Within AM05, Heusler ZrCu2Al (#225) is found to have a density of electronic states g(E) within roughly 0.2 eV on either side of the Fermi level of 0.311 states/eV per atom and a ⟨v_F⟩ of 7.185 10⁵ m/s.
orthorhombic ordered Ga0.5Al0.5Sb (#21) was studied in r²SCAN, where its density of electronic states g(E) within roughly 0.2 eV on either side of the Fermi level equals 0.339 states/eV per atom, its ⟨v_F⟩ equals 10.85 10⁵ m/s, its direction-averaged Drude plasma frequency equals 7.393 eV and its ⟨ρλ⟩ (orientational average) equals 11.60 10⁻¹⁶ Ω m².
Within r²SCAN, C49 HfSi2 (Cmcm) is found to have a density of electronic states g(E) within roughly 0.2 eV on either side of the Fermi level of 0.212 states/eV per atom.
trigonal Hf2VCN2 (#156) was studied in optB88-vdW, where its density of electronic states g(E) within roughly 0.2 eV on either side of the Fermi level equals 0.387 states/eV per atom.
H-phase Ti2AlN (biaxially strained by -2.4% in the (0001) plane) was studied in revPBE, where its density of electronic states g(E) within roughly 0.2 eV on either side of the Fermi level equals 0.445 states/eV per atom.
Within PBE+D4, cubic aluminium (Al) (#225) (biaxially strained by -1.5% in the (001) plane) is found to have a density of electronic states g(E) within roughly 0.2 eV on either side of the Fermi level of 0.372 states/eV per atom, a ⟨v_F⟩ of 14.90 10⁵ m/s, a direction-averaged Drude plasma frequency of 12.38 eV, a Drude ħω_p (ab-plane component) of 12.27 eV, a bare c-axis plasma frequency ω_p,c of 12.59 eV and a ⟨ρλ⟩ (orientational average) of 5.131 10⁻¹⁶ Ω m². Experiment gives unstrained Al (Fm-3m) a plasma energy of 14.8 eV, a plasma energy of 12.5 eV (Drude fit to optical data), a plasma energy of 14.76 eV (Drude fit to measurements, epsilon infinity taken as 1) and a product of resistivity and mean free path of 7.6 10⁻¹⁶ Ω m² (single crystal, by Fuchs' model, residual resistivity against thickness).
Within DFT-LDA, NaCl-type lanthanum monoantimonide (biaxially strained by -2% in the (001) plane) (remark: doubtful) is found to have a density of electronic states g(E) within roughly 0.2 eV on either side of the Fermi level of 0.173 states/eV per atom.
tetragonal ordered W0.75Mo0.25 (#123) was studied in GGA-PBE, where its density of electronic states g(E) within roughly 0.2 eV on either side of the Fermi level equals 0.522 states/eV per atom.
fcc gold (+2% biaxial (001) strain at constant perpendicular cell length) was studied in r²SCAN, where its density of electronic states g(E) within roughly 0.2 eV on either side of the Fermi level equals 0.277 states/eV per atom, its ⟨v_F⟩ equals 14.11 10⁵ m/s, its direction-averaged Drude plasma frequency equals 8.953 eV, its Drude ħω_p (ab-plane component) equals 8.952 eV, its bare c-axis plasma frequency ω_p,c equals 8.956 eV and its ⟨ρλ⟩ (orientational average) equals 8.739 10⁻¹⁶ Ω m². Experimentally, unstrained Au (Fm-3m) has a plasma energy of 9.01 eV (unscreened Drude value) and a plasma energy of 9.03 eV (Drude fit by eye to infrared optical constants).
Within vdW-DF-cx, inverse perovskite Ca3NTl is found to have a density of electronic states g(E) within roughly 0.2 eV on either side of the Fermi level of 0.658 states/eV per atom.
Within DFT-LDA, D022-TiGa3 is found to have a density of electronic states g(E) within roughly 0.2 eV on either side of the Fermi level of 0.361 states/eV per atom and a ⟨v_F⟩ of 5.487 10⁵ m/s.
beta-LiAl (Fd-3m) (+2% biaxial strain in the (001) plane) was studied in GGA-PBEsol, where its density of electronic states g(E) within roughly 0.2 eV on either side of the Fermi level equals 0.171 states/eV per atom, its ⟨v_F⟩ equals 6.029 10⁵ m/s, its direction-averaged Drude plasma frequency equals 3.193 eV, its Drude ħω_p (ab-plane component) equals 3.457 eV, its bare c-axis plasma frequency ω_p,c equals 2.588 eV and its ⟨ρλ⟩ (orientational average) equals 34.28 10⁻¹⁶ Ω m².
Within GGA-PBEsol, trigonal Hf2TaC3 (#164) is found to have a density of electronic states g(E) within roughly 0.2 eV on either side of the Fermi level of 0.233 states/eV per atom, a direction-averaged Drude plasma frequency of 5.215 eV, a Drude ħω_p (ab-plane component) of 5.214 eV, a bare c-axis plasma frequency ω_p,c of 5.218 eV, a ⟨ρλ⟩ (orientational average) of 13.28 10⁻¹⁶ Ω m² and a ρ_0λ within the basal plane of 13.26 10⁻¹⁶ Ω m².
Within DFT-LDA, rock-salt lanthanum monotelluride is found to have a density of electronic states g(E) within roughly 0.2 eV on either side of the Fermi level of 0.676 states/eV per atom and a ⟨v_F⟩ of 6.515 10⁵ m/s.
Within r²SCAN, bcc elemental barium (uniaxial [111] strain of +1.2%) is found to have a density of electronic states g(E) within roughly 0.2 eV on either side of the Fermi level of 1.250 states/eV per atom, a ⟨v_F⟩ of 3.869 10⁵ m/s, a direction-averaged Drude plasma frequency of 2.839 eV, a Drude ħω_p (ab-plane component) of 2.812 eV, a bare c-axis plasma frequency ω_p,c of 2.891 eV and a ⟨ρλ⟩ (orientational average) of 26.29 10⁻¹⁶ Ω m².
Within r²SCAN, TiMo (Cmme) is found to have a density of electronic states g(E) within roughly 0.2 eV on either side of the Fermi level of 1.303 states/eV per atom and a ⟨v_F⟩ of 3.036 10⁵ m/s.
Within DFT-LDA, trigonal V3MoAl2N2 (#156) is found to have a density of electronic states g(E) within roughly 0.2 eV on either side of the Fermi level of 0.703 states/eV per atom.
Within r²SCAN, rutile ruthenia (biaxially strained by -1.5% in the (001) plane) is found to have a density of electronic states g(E) within roughly 0.2 eV on either side of the Fermi level of 0.450 states/eV per atom, an E_strained − E_unstrained of 6.683 meV atom⁻¹ and an average in-plane stress (σ_xx + σ_yy)/2 (tensile > 0) of -7.139 GPa.
cubic LaPb3 (#221) (at 8 GPa) was studied in GGA-PBEsol, where its density of electronic states g(E) within roughly 0.2 eV on either side of the Fermi level equals 0.621 states/eV per atom, its arithmetic mean of the Voigt and Reuss shear moduli equals 38.11 GPa, its Young's modulus (Voigt–Reuss–Hill average) equals 100.3 GPa, its stiffness matrix element C11 equals 122.6 GPa, its stiffness matrix element C12 equals 74.81 GPa and its stiffness matrix element C44 equals 52.10 GPa.
gray tin (elemental tin) was studied in r²SCAN (remark: doubtful), where its density of electronic states g(E) within roughly 0.2 eV on either side of the Fermi level equals 0.031 states/eV per atom.
Within r²SCAN, hexagonal niobium dicarbide (NbC2) (#191) (at the lattice parameters of NbB2) is found to have a density of electronic states g(E) within roughly 0.2 eV on either side of the Fermi level of 0.494 states/eV per atom, a ⟨v_F⟩ of 7.785 10⁵ m/s, a direction-averaged Drude plasma frequency of 9.894 eV, a Drude ħω_p (ab-plane component) of 9.983 eV, a bare c-axis plasma frequency ω_p,c of 9.715 eV and a ⟨ρλ⟩ (orientational average) of 4.358 10⁻¹⁶ Ω m².
δ-titanium(II) hydride was studied in DFT-LDA, where its density of electronic states g(E) within roughly 0.2 eV on either side of the Fermi level equals 0.568 states/eV per atom and its ⟨v_F⟩ equals 1.938 10⁵ m/s.
rhombohedral WVC2 (#160) was studied in PBEsol+SOC, where its density of electronic states g(E) within roughly 0.2 eV on either side of the Fermi level equals 0.625 states/eV per atom and its ⟨v_F⟩ equals 3.661 10⁵ m/s.
Within PW91, tetragonal ordered Hf0.25Zr0.5Ti0.25N (#123) is found to have a density of electronic states g(E) within roughly 0.2 eV on either side of the Fermi level of 0.383 states/eV per atom.